DFT results

* MgV2S6 [#12], (001) in-plane biaxial strain of -3%: PBEsol (remark: doubtful) relative permittivity εr (electronic contribution, averaged over directions) 11.74, directionally averaged long-wavelength refractive index 3.426
* In2CuO4 [#139]: PBEsol cell volume per atom 11 Å3/atom
* ZrMoN2 [#38]: optB86b-vdW density of states within about 0.2 eV of the Fermi energy 0.290 states/eV per atom
* AgInTe2 (silver indium telluride) [#122], (100) in-plane biaxial strain of -1.6%: MACE-MPA-0 (machine-learned potential) cell volume per atom 35 Å3/atom; vs observed: unstrained AgInTe2 (I-42d): volume = 33.02 Å³/atom (diffraction)